ZrGeTe4 in Cmc21 by DFT-LDA => cell volume per atom 28.4 A^3/atom; vs experimental value: volume = 29.04 Å³/atom (150 K, diffraction)
InB$_2$N$_2$As in Cm by GGA-PBE => calculated band-gap energy 0.49 eV
CrMoN2 in P-3m1, P-3m1 order with 62% unlike pairs by DFT-LDA (remark: doubtful) => maximum local spin moment 0.000 μ_B
HfGeO4 in Cmmm, -0.75% uniaxial strain along [010] by GGA-PBE => a-axis length 6.560 Å, lattice constant b 6.649 Å, unit-cell parameter c 3.078 Å, ρ$_{calc}$ 7.794 g/cm^3, mean nearest-neighbour distance 1.956 Å, shortest Ge–neighbor distance in the first coordination shell 1.914 Å